LDA run on Ga1 In2 P3 (I-4m2, No. 119) (remark: without LO-TO splitting) finished: top optical phonon = 349 cm-1
r2SCAN run on AlSb (F-43m), -3.6% biaxial strain in the (001) plane (remark: without LO-TO splitting) finished: top optical phonon = 334 cm-1; vs experimental value: unstrained AlSb (F-43m): highest zone-centre phonon = 319 cm⁻¹ (infrared reststrahlen reflectivity)
GFN1-xTB (tight binding) run on hexagonal GaN, +2.4% uniaxial deformation along [1-100], cell otherwise fixed (remark: without LO-TO splitting) finished: top optical phonon = 451 cm-1; vs experimental value: unstrained GaN (P63mc): highest zone-centre phonon = 692 cm⁻¹ (300 K, inelastic x-ray scattering)
r2SCAN run on zinc-blende InP (F-43m, No. 216) (remark: without LO-TO splitting) finished: top optical phonon = 296 cm-1; vs experimental value: highest zone-centre phonon = 304 cm⁻¹ (at room temperature, by Raman scattering, on a single crystal)
EAM (force field) run on Fe1 Ni2 Pt1 (Pmmm, No. 47) (remark: without LO-TO splitting) finished: top optical phonon = 295 cm-1
PET-MAD-S 1.6 (machine-learned potential) run on B1 LiCl, (001) plane strained biaxially by +1% (remark: without LO-TO splitting) finished: top optical phonon = 210 cm-1; vs experimental value: LiCl (Fm-3m): highest zone-centre phonon = 201 cm⁻¹ (film, far-infrared transmission)
PET-OMat-S (machine-learned potential) run on BaSn2Bi2 (P-3m1) (remark: without LO-TO splitting) finished: top optical phonon = 109 cm-1
SevenNet-0 (machine-learned potential) run on Cr1 Nb1 O4 (Imm2, No. 44) (remark: without LO-TO splitting) finished: top optical phonon = 862 cm-1